DFT results

r2SCAN+U run on MnCs₂O₃ [C2/m, no. 12] finished: theoretical energy band gap = 1.03 eV
HSE06 hybrid DFT run on AgCsO [Cmcm, no. 63] finished: theoretical energy band gap = 2.54 eV
DD-r2SCANH with spin-orbit coupling run on SnBeF₄ [P4/n, no. 85] finished: theoretical energy band gap = 7.59 eV
HSE06 hybrid DFT run on Bi₂LuLiNa₂ [P4̄m2, no. 115] finished: theoretical energy band gap = 1.66 eV
r2SCAN+U run on Cs2BeVF6 [Pmc21] finished: theoretical energy band gap = 2.89 eV
r2SCAN meta-GGA run on Al₂LuLaO₆ [Pmc2₁, no. 26] finished: theoretical energy band gap = 5.48 eV
r2SCAN+U run on Ni3SbO6 [P1] finished: theoretical energy band gap = 0.48 eV
HSEsol run on CaCs₂I₂Br₂ [I4/mmm, no. 139] finished: theoretical energy band gap = 5.14 eV
HSE06 hybrid DFT run on CrBe₂O₄H [P3̄m1, no. 164] finished: theoretical energy band gap = 5.33 eV
r2SCAN meta-GGA run on Sn₂TlCsTe₆ [P1, no. 1] finished: theoretical energy band gap = 0.56 eV
DFT (PBE) run on RuScP [P6̄2m, no. 189] finished: theoretical energy band gap = 0.00 eV
r2SCAN+rVV10 run on Bi8B27O36F9 [P1], no spin finished: theoretical energy band gap = 0.26 eV
HSE06 hybrid DFT run on AlSiCN [P3m1, no. 156] finished: theoretical energy band gap = 1.93 eV
DD-r2SCANH with spin-orbit coupling run on La3AgSnS7 [P63] finished: theoretical energy band gap = 3.24 eV
r2SCAN meta-GGA run on NbTiLaO₆ [C2, no. 5] finished: theoretical energy band gap = 3.74 eV
HSE06 hybrid DFT run on SrTiF₆ (strontium hexafluorotitanate) [R3̄m, no. 166] finished: theoretical energy band gap = 6.69 eV
DFT (PBE) run on Sn₄TlCs₃ [R3m, no. 160] finished: theoretical energy band gap = 1.08 eV
HSE06 hybrid DFT run on SbBr4Cl [P-1] finished: theoretical energy band gap = 1.88 eV
DFT (PBE) run on CrLiCl₄ [P2/c, no. 13] finished: theoretical energy band gap = 1.62 eV
DFT (PBE) run on Heusler AlTiPd₂ finished: theoretical energy band gap = 0.00 eV
an optimally tuned hybrid with spin-orbit coupling run on ZnPbCs₂F₆ [Fm3̄m, no. 225] finished: theoretical energy band gap = 6.90 eV
r2SCAN meta-GGA run on MnSiN2 [P41212] finished: theoretical energy band gap = 2.20 eV; vs measured: MnSiN2 (Pna21): band gap 3.5 eV (powder, diffuse reflectance)
r2SCAN meta-GGA run on LuMn6Ge6 [P6/mmm] finished: theoretical energy band gap = 0.00 eV
r2SCAN+rVV10 run on TaHgOF₄ [C2, no. 5] finished: theoretical energy band gap = 3.06 eV